- rutile TiO2 (space group P42/mnm): PBE+SOC computed band gap 1.9 eV [experiment: band gap = 3.05 eV (rutile, crystalline)]
- wurtzite GaN (space group P63mc), +2.4% biaxial strain in the (11-20) plane, other dimensions held: GW (G₀W₀@PBE) computed band gap 2.3 eV [experiment: unstrained GaN (wurtzite, P63mc): band gap = 3.4 eV (optical)]
- Mg₂CdZnO₄ (space group P4/mmm), +3% isotropic strain within the (001) plane: hybrid DFT (HSE06) computed band gap 1.5 eV
- LuYAl₂O₆ (space group P4/mmm): DFT (PBE) computed band gap 3.0 eV
- TiSiC₂ (space group P3m1): rSCAN computed band gap 1.4 eV
- Ge2BiGaS5 (space group P3m1), at 6 GPa: rev-vdW-DF2 computed band gap 0.0 eV
- Se₃As₂S₁₁ (space group P-1), +1.6% uniaxial deformation along [001]: PBE+D3(BJ) computed band gap 0.9 eV
- GaAlN₂ (space group P3m1), +0.5% isotropic strain within the (0001) plane: DFT (PBEsol) computed band gap 2.8 eV
- HfSiC2 (space group P63mc), -1.5% biaxial strain in the (0001) plane: DFT (PBE) computed band gap 0.8 eV
- hcp Mg, -2.4% isotropic strain within the (11-20) plane: DFT-LDA computed band gap 0.0 eV [experiment: unstrained Mg (P63/mmc): band gap = 0 eV (a metal, no gap)]
- Ta₂NbV₃N₆ (space group P-6), +2% isotropic strain within the (0001) plane: vdW-DF-C09 computed band gap 0.0 eV
- InOBr (space group Pmmn): PBE+D3(BJ) computed band gap 2.1 eV
- CsKCr₄As₄ (space group C2/m), 4 GPa: DFT (PBE) computed band gap 0.0 eV
- cotunnite HfO₂, 3 GPa: PBE0@PBE computed band gap 5.8 eV [experiment: HfO2 (monoclinic, P21/c) at ambient pressure: band gap = 5.8 eV]
- GdFe₂Si₂ (space group I4/mmm), in the unit cell of GdRu₂Si₂: DFT (PBEsol) computed band gap 0.0 eV
- InAlN₂ (space group Pmc2₁), +2.4% isotropic strain within the (001) plane: HSE06@PBE computed band gap 2.2 eV [experiment: Al0.5In0.5N (alloy, wurtzite, P63mc): optical gap = 2.56 eV (film, sputtered on sapphire, degenerate n-type 10^20-10^21 cm-3, Burstein-Moss shifted)]
- WMo6C7 (space group P-6m2), +1.6% biaxial strain in the (11-20) plane: DFT (PBEsol) computed band gap 0.0 eV
- Fe₆CoNi (space group Amm2), +1% isotropic strain within the (001) plane: DFT (r2SCAN) computed band gap 0.0 eV
- GeHfO₃ (space group Pm-3m): DFT (r2SCAN) computed band gap 1.8 eV
- Ge5SnN8 (space group F-43m): HSE06@PBE computed band gap 2.5 eV
- PbO, two-dimensional crystal: WC computed band gap 2.6 eV
- Mo₂SSe₃ (space group P2/m), [010]–[001] shear strain: +4.5%: HSE06@PBE computed band gap 1.2 eV
- InAl₂GaS₆ (space group Cm): HSE06@PBE computed band gap 1.8 eV
- CdMnZnS3 (space group Imm2), +1.5% biaxial strain in the (001) plane, other dimensions held: DFT (PBEsol) computed band gap 1.3 eV
- Y₂NbTe₂S (space group P-3m1): DFT-LDA computed band gap 0.0 eV
- NbCoPb (space group F-43m): GW (G₀W₀@PBE) computed band gap 0.9 eV
- ZrNb₂N₃ (space group Immm), -1% isotropic strain within the (001) plane: DFT (PBEsol) computed band gap 0.0 eV
- K₄HgP₂ (space group R-3m): HSE06@PBE computed band gap 1.7 eV
- Lu₂GaAlO₆ (space group Cm): PBE0@PBE computed band gap 6.0 eV
- GeSi₃ (space group P2₁/m): hybrid DFT (HSE06) computed band gap 0.9 eV
- Ga₂NAs (space group Cm), +0.5% isotropic strain within the (001) plane: DFT-LDA computed band gap 0.0 eV
- Ti₃V₂Si₃ (space group P6₃/mcm): DFT (PBEsol) computed band gap 0.0 eV